Calculated properties

According to LDA, CdCl2-type NiI2 in R-3m, No. 166 (remark: not the ground state) has a volume of 27.4 Å3/atom.
According to SevenNet-l3i5 (machine-learned potential), rock-salt ZrN ((110) in-plane biaxial strain of +4.5%) has a volume of 13.0 Å3/atom. Experiment gives unstrained ZrN (Fm-3m) a volume of 11.99 Å³/atom (diffraction).
At the r2SCAN level, BaSnN3 in Pm-3m, No. 221 (at a pressure of 6 GPa) shows a volume of 14.8 Å3/atom.
At the BLYP level, ordered Ge0.5Si0.5O2 in Cc, No. 9 ((100) in-plane biaxial strain of -1%) shows a volume of 15.2 Å3/atom.
According to PET-OMAD-S (machine-learned potential), t-Te (-2.25% uniaxial deformation along [11-20]) has a volume of 31.5 Å3/atom. Experimentally, unstrained Te (P3121) has a volume of 34.00 Å³/atom (diffraction).
At the GFN1-xTB (tight binding) level, ordered Sn0.125Si0.875C in Pm, No. 6 shows a volume of 11.5 Å3/atom.
At the PBEsol level, HgZn3S2Te2 in P3m1, No. 156 ((0001) in-plane biaxial strain of -2%) shows a volume of 24.4 Å3/atom.
At the GFN1-xTB (tight binding) level, zinc-blende BeSe in F-43m shows a volume of 17.0 Å3/atom.
According to PET-OMat-S (machine-learned potential), Ni5Al3 in Cmmm, No. 65 has a volume of 11.6 Å3/atom.
According to PET-OMat-S (machine-learned potential), MnFeCo3Pt3 in Pmmm, No. 47 has a volume of 12.7 Å3/atom.
At the PET-MAD-S 1.6 (machine-learned potential) level, ZnO in P4_2/mnm, No. 136 ((001) in-plane biaxial strain of +1%) shows a volume of 12.4 Å3/atom. Experimentally, unstrained ZnO (P63mc) has a volume of 11.90 Å³/atom (293 K, diffraction).
At the PBEsol level, ordered Zr0.75Hf0.25O2 in I-42m, No. 121 shows a volume of 11.0 Å3/atom.
At the MACE-MPA-0+D3(BJ) (machine-learned potential) level, SnSi2O6 in C2, No. 5 (-1% uniaxial deformation along [100]) shows a volume of 14.0 Å3/atom.
At the MACE-MPA-0 (machine-learned potential) level, beta-AlGaO3 shows a volume of 10.2 Å3/atom.
According to r2SCAN, LiCuClBr in P3m1, No. 156 has a volume of 21.5 Å3/atom.
At the LDA level, CaHgAs in P6_3/mmc, No. 194 shows a volume of 22.2 Å3/atom.
At the PET-OMat-S (machine-learned potential) level, PtSi in F-43m, No. 216 shows a volume of 19.9 Å3/atom. When PtSi (Pnma) is measured, the volume is 14.95 Å³/atom (diffraction).
At the r²SCAN+D3(BJ) level, ordered Sb2S1.5Te1.5 in C2/m, No. 12 ((001) in-plane biaxial strain of +2%) shows a volume of 30.0 Å3/atom.
At the GFN1-xTB (tight binding) level, 2H-WSe2 (at a pressure of 0.5 GPa) shows a volume of 18.7 Å3/atom. Measurements on WSe2 (P63/mmc) at ambient pressure find a volume of 20.15 Å³/atom (diffraction).
At the SevenNet-l3i5 (machine-learned potential) level, ordered Sn0.25Si0.75O2 in C2, No. 5 (at a pressure of 9 GPa) shows a volume of 12.0 Å3/atom.
At the LDA level, AgNiIn2 in Pmm2 (at 16 GPa) shows a volume of 15.3 Å3/atom.
At the MACE-MPA-0 (machine-learned potential) level, NbNiGe2Si2 in F222, No. 22 shows a volume of 14.6 Å3/atom.
According to PET-OMat-S (machine-learned potential), Zr5HfN6 in Pmmm, No. 47 has a volume of 12.1 Å3/atom.
According to LDA, Pt has a volume of 14.7 Å3/atom. Measurements on Pt (Fm-3m) find a volume of 15.09 Å³/atom (diffraction).
According to PBEsol, PbCdTe2 in P3m1 has a volume of 39.2 Å3/atom.
At the MACE-MPA-0 (machine-learned potential) level, GeSnO3 in Amm2, No. 38 shows a volume of 13.9 Å3/atom.
According to PBE+D3(BJ), SiS2 in P2_1/c, No. 14 ((100) in-plane biaxial strain of +0.5%) has a volume of 22.6 Å3/atom. In the lab, unstrained SiS2 (I-42d) shows a volume of 21.34 Å³/atom (diffraction).
According to PBEsol, Y4PSe3 in Pm-3m has a volume of 22.9 Å3/atom.
According to PBEsol, SrAl2SnO6 in I-42m, No. 121 (at a pressure of 2 GPa) has a volume of 10.2 Å3/atom.
At the WC level, LuTaO4 in P-4m2 shows a volume of 11.1 Å3/atom. Experimentally, LuTaO4 (P2/c) has a volume of 11.92 Å³/atom (diffraction).
According to PET-MAD-S 1.6 (machine-learned potential), ScGaN2 in C2 has a volume of 10.4 Å3/atom.
According to PET-MAD-S 1.6 (machine-learned potential), Co3PtGeSi3 in R3, No. 146 has a volume of 11.9 Å3/atom.